DFT results

Within HSE06+D3, triclinic (C3AsN3BrF7)(C3AsN3F8)3 [P1, triclinic] is found to have a calculated band gap Eg of 5.30 eV. Within DFT-r2SCAN, cubic TiVW2 [Fm-3m, cubic] is found to have a calculated band gap Eg of 0.00 eV. Within DD-r2SCANH with spin-orbit coupling, orthorhombic OsSiTe [Pmn2_1, orthorhombic] is found to have a calculated band gap Eg of 0.80 eV. Experimentally, GaTe (monoclinic layered, C2/m) has a band gap of 1.66 eV (photoluminescence). rhombohedral GaTe [R-3m, rhombohedral] was studied in an optimally tuned hybrid with spin-orbit coupling, where its calculated band gap Eg equals 0.86 eV. Within DFT-HSE06, triclinic Na17Li3H2(CH3)2(CN2)8 [P1, triclinic] is found to have a calculated band gap Eg of 4.95 eV. monoclinic SnAs2O7 [C2, monoclinic] was studied in DD-r2SCANH with spin-orbit coupling, where its calculated band gap Eg equals 6.20 eV. Experiment gives Sb2O3 (phase not stated) a band gap of 4.2 eV. Within HSE06+D3, orthorhombic Sb2O3 [Pnma, orthorhombic] is found to have a calculated band gap Eg of 3.85 eV. hexagonal Cs2Co3Sb3 [P6_3/mcm, hexagonal] was studied in DFT-HSE06, where its calculated band gap Eg equals 0.00 eV.